| crystal | symmetry | system | theory | result | experiment |
|---|---|---|---|---|---|
| Co3CsO6 | C2/m | - | r2SCAN meta-GGA | Wulff shape elongation 1.04; flatness of the equilibrium crystal habit 2.26; largest {hkl} Wulff area fraction 48 %; Wulff-shape surface energy Σγ_hkl A_hkl/ΣA_hkl 0.618 J/m²; energy of formation for a particle 5 nanometres in size -1.294 eV/atom | - |
| Fe5Ti3P4 | Pm | - | r2SCAN meta-GGA | K0 171 GPa | - |
| Ni4ScP3 | P4/mmm | - | r2SCAN meta-GGA | enthalpy of formation -0.83 eV/atom | - |
| Cu24P8OSe16S15 | P1 | - | r²SCANh | bandgap calculated with spin–orbit coupling (SOC) 1.61 eV; ρ_calc 4.90 g/cm³; decomposition energy ΔEd (compound minus competing phases) 34 meV/atom | - |
| Zn2CuCa2P3 | P6_3/mmc | (11-20) slab, slab: large | the study of adsorption in HSE06+D4 (starting from r²SCAN's structures) | CO adsorption energy (HSE06+D4) -0.91 eV | - |
| GaInZnO4 | C2/m | temperature: 300, carriers: electrons, doping: 19 | r²SCAN's bands with HSE06's correction to the gap (with spin-orbit coupling) | bandgap calculated with spin–orbit coupling (SOC) 3.06 eV | GaInZnO4 (R-3m): band gap = 3.27 eV (powder, optical gap) |
| NbPdTe5 | Cmcm | - | r²SCAN+rVV10 | energy barrier for interlayer sliding 3.28 meV/Å^2; sliding energy barrier (higher value if there are two interlayer gaps) 3.28 meV/Å^2 | - |
| B2 TiRu | Pm-3m | (100) surface | r2SCAN meta-GGA | workfunction 3.17 eV | - |
| ZnCd2MgTe4 | I-4 | - | HSE06 with spin-orbit coupling where it matters, at 300 K | HSE06 hole DOS mass 0.91 m₀ | - |
| half-Heusler PtYSb | - | - | r2SCAN meta-GGA | cell volume per atom 23.8 A^3/atom | volume = 23.05 Å³/atom (diffraction) |
| Ta2ZrSe6 | P-31m | - | r²SCAN+D4 | enthalpy of formation -1.11 eV/atom | - |
| double perovskite Ca3TeO6 | - | - | HSE06 hybrid DFT | theoretical lowest direct bandgap 5.88 eV; bandgap calculated with spin–orbit coupling (SOC) 5.59 eV | - |
| Ir8Ge8Cl | Cm | spin-paired calculation | r2SCAN meta-GGA | ρ_calc 13.00 g/cm³; cohesive energy 5.37 eV/atom; D(EF) 0.164 per eV per atom | - |
| PbGe3S4 | Pm | - | HSE06 hybrid DFT | theoretical lowest direct bandgap 1.82 eV; bandgap calculated with spin–orbit coupling (SOC) 1.05 eV | - |
| Ga2ZnSiAs4 | I-42m | - | r²SCAN+rVV10 | ρ_calc 5.06 g/cm³; decomposition energy ΔEd (compound minus competing phases) 1 meV/atom; cohesive energy 3.45 eV/atom | - |
| Ta2HfC3 | Immm | - | r2SCAN meta-GGA | enthalpy of formation -0.85 eV/atom | - |